DFT results

compound & symmetry & theory & remark & result & experiment \\
\hline
Cs2CuAuBr6 & I4/mmm, tetragonal & DFT-PBEsol & - & hole mass (harmonic mean over directions) 0.262 m_e; shear modulus (Hill average) 8.47 GPa; Young's modulus (Hill average) 21.59 GPa; elastic constant C11 31.51 GPa; elastic constant C12 14.64 GPa & - \\
ZrGeO4 & Cmmm, orthorhombic & DFT-PBEsol & - & bulk modulus 218 GPa & ZrGeO4 (I41/a): bulk modulus = 238 GPa (high-pressure angle-dispersive powder X-ray diffraction) \\
Heusler Rh2CuSn & Fm-3m, cubic & DFT-PBEsol & without LO-TO splitting & top optical phonon 214 cm-1 & - \\
Na6OS2 & P-3m1, trigonal & DFT-HSE06 & - & elastic Debye temperature 405.6 K & - \\
Ba2SrZn3O6 & C2, monoclinic & HISS & - & bulk modulus 100 GPa & - \\
La2Zn2GeSn & P-6m2, hexagonal & DFT-r2SCAN & - & energy of formation -0.74 eV/atom & - \\
MgC2 & C2/m & DFT-HSE06 & - & volume 12.1 Å³/atom & - \\
MoMgZn2 & P4/mmm, tetragonal & r²SCAN+SOC & - & volume 15.5 Å³/atom & - \\